Calculated properties

crystal & space group & system & functional & remark & result & experiment \\
\hline
Mg2NiO3 & P-3m1 & - & HSE03 & - & net magnetic moment μ 0.33 Bohr magnetons per atom & - \\
Hg2Zn4S3Se3 & P3m1 & - & GLLB-SC & - & conduction-band effective mass 0.10 m₀ & - \\
zeta-FeZn13 & - & - & PET-OMat-S (machine-learned potential) & - & cell volume per atom 14.7 Å3/atom & volume = 14.66 Å³/atom (293 K, diffraction) \\
Pt2In3 & P-3m1 & -4.5% strain along [0001], no Poisson relaxation & vdW-DF3-opt2 & - & D(E) averaged from about 0.2 eV below to about 0.2 eV above EF 0.237 states/eV per atom & - \\
Ga3B2SbN3As3 & P31m & - & LDA & - & D(E) averaged from about 0.4 eV below to about 0.4 eV above EF 0.217 states/eV per atom & - \\
UNi4Zn & F-43m & under biaxial strain of +1.6% in the (001) plane & PBEsol & - & cell volume per atom 13.1 Å3/atom & - \\
PbZn2Se2Te & P3m1 & - & r2SCAN0 & - & calculated Eg (direct) 2.246 eV & - \\
K2BaMnV2O8 & P-3m1 & - & N12 & - & highest spin moment of any atom 4.365 Bohr magnetons & - \\
MgHg7O8 & Cm & - & r2SCAN & - & density ρ 9.883 g/cc; mean nearest-neighbour (NN) spacing 2.059 Å; cell parameter a 11.86 Å; cell length b 7.482 Å; lattice constant c 7.895 Å; angle between the a and c axes of the conventional cell 131.7 deg & - \\
beta-acetonitrile (C2H3N) & Cmc21 & 3 GPa & evGW0@r2SCAN & - & calculated E_gap 10.21 eV & - \\
Mg2Ge2P3As & Pm & P1 configuration, 58% heteroatomic pairs & LDA & doubtful: it includes the strain energy of another functional's geometry & formation energy from the elements -0.21 eV per atom & - \\
PdPt4 & C2/m & +1% uniaxial deformation along [010] & LDA & - & D(E) averaged from about 0.2 eV below to about 0.2 eV above EF 1.901 states/eV per atom & - \\
IrNi3Cu2 & P-3m1 & - & r2SCAN+rVV10 & - & cell volume per atom 11.4 Å3/atom & - \\
HfTiCo2B6 & C2/m & - & r2SCAN & - & min. Co–1NN distance 1.976 Å; maximum distance from Co to its first-shell neighbors 2.273 Å & - \\
CoNi2Sn4 & R-3m & - & MACE-MPA-0 (machine-learned potential) & - & formation energy from the elements -0.12 eV per atom & - \\
ScInSeTe2 & R-3m & - & LDA & - & D(E) averaged from about 0.2 eV below to about 0.2 eV above EF 0.211 states/eV per atom & - \\
In3AlN2As2 & Cm & - & r2SCAN & - & density ρ 5.809 g/cc; mean nearest-neighbour (NN) spacing 2.175 Å; cell parameter a 12.27 Å; cell length b 3.852 Å; lattice constant c 6.722 Å; angle between the a and c axes of the conventional cell 98.71 deg & - \\
In3GaSb4 & I-42m & - & HSE06 & - & calculated E_gap 0.32 eV & - \\
CaCuTe2 & P4/mmm & - & PBEsol & - & lowest zone-center optical phonon frequency (negative if imaginary) -41.71 cm-1; optical reflectivity at a wavelength of 589 nm 38.10 %; index of refraction at 589 nm 3.102; optical constant k at λ = 589 nm 1.794; index of refraction at 193 nm 1.440; optical constant k at λ = 193 nm 1.967 & - \\
HfSi5N8 & I-4 & +3% biaxial (001) strain at constant perpendicular cell length & evGW0@r2SCAN & - & calculated Eg (direct) 4.754 eV & - \\
BaAg2SiS3Se & Cmc21 & - & HISS & doubtful: it includes the strain energy of another functional's geometry & relative energy vs. Cm ordering -0.313 meV/atom & - \\
BeCu2SiSe4 & Fmm2 & - & B1WC & - & calculated E_gap 1.70 eV & - \\
La2PdAs2 & P63/mmc & under biaxial strain of +2% in the (0001) plane & PBEsol & - & D(E) averaged from about 0.2 eV below to about 0.2 eV above EF 0.164 states/eV per atom; energy difference ΔE with respect to the unstrained lattice 10.08 meV/atom; mean biaxial stress (tension positive) 3.277 GPa & - \\
Zr4CoSi4 & C2/m & - & PET-OMat-S (machine-learned potential) & - & G_Hill 94.34 GPa; modulus of elasticity (Hill average) 232.3 GPa; νH 0.231; polycrystalline longitudinal elastic wave velocity vl 6.757 km s⁻¹; polycrystalline shear wave velocity 3.996 km s⁻¹; Debye temperature from elastic wave velocities 515.2 K & - \\
CsNa2As & R-3m & - & PET-OMat-S (machine-learned potential) & - & G_Hill 7.46 GPa; modulus of elasticity (Hill average) 18.38 GPa; elastic constant C11 39.90 GPa; elastic constant C12 10.97 GPa; elastic constant C13 0.71 GPa; elastic constant C33 14.65 GPa & - \\
ZnInPS & R3m & - & CAM-B3LYP & - & cell volume per atom 23.0 Å3/atom & - \\
Ni5GaP & P4/mmm & +1.6% biaxial strain in the (100) plane, other dimensions held & HSE06 & - & calculated E_gap 0.00 eV & - \\
RuAl2 & I4/mmm & - & revTPSS & - & cell volume per atom 13.7 Å3/atom & - \\
Cu5NiSn2 & R3m & - & PET-OMat-S (machine-learned potential) & - & formation energy from the elements 0.00 eV per atom & - \\
TmCsTe2 & R-3m & on the lattice of TmTlTe2 & HSEsol & - & highest spin moment of any atom 1.978 Bohr magnetons & - \\
Mn2CAs2O2 & C2/m & - & r2SCAN+rVV10 & - & D(E) averaged from about 0.4 eV below to about 0.4 eV above EF 0.234 states/eV per atom; highest spin moment of any atom 4.287 Bohr magnetons & - \\
Rb2Cu2HfTe4 & C2/m & - & r2SCAN & - & D(E) averaged from about 0.2 eV below to about 0.2 eV above EF 0.097 states/eV per atom & - \\